DFT results

When Ga3PSb2 (space group P3m1) (under 1 GPa pressure) is calculated with r2SCAN, the atomic volume is 25.5 Å3/atom.
We ran r2SCAN on Ba2In2O5 (space group I-42m) and found that its atomic volume is 17.4 Å3/atom. In experiments on Ba2In2O5 (Ima2), the volume is 16.97 Å³/atom (diffraction).